rock-salt NaH was studied in DFT (PBE), where its cell volume per atom equals 14 Å³ per atom. In the lab, NaH (Fm-3m) shows a volume of 14.53 Å³/atom (diffraction). W2MoO9 (Cmmm) (+2% biaxial strain in the (001) plane, other dimensions held) was studied in DFT (PBEsol), where its nearest-neighbor distance averaged over all atoms equals 1.916 Å, its shortest O–neighbor distance in the first coordination shell equals 1.901 Å and its longest center-to-vertex distance in the O coordination polyhedron equals 1.937 Å. monoclinic NbVMoO8 (#8) (+2% uniaxial strain along [001], other dimensions held) was studied in r2SCAN meta-GGA, where its harmonic average of the effective mass of holes over crystal directions equals 2.147 mₑ, its E_strained − E_unstrained equals 1.738 meV/atom and its stress along the uniaxial loading direction (positive for tension) equals 2.393 GPa. spinel MnGa2O4 was studied in LAK, where its maximum site-projected spin moment equals 4.452 μB. Measurements on MnGa2O4 (Fd-3m) find an ordered moment of 3.6 μB (spinel, for Mn, Mn2+ on tetrahedral A sites, neutron diffraction).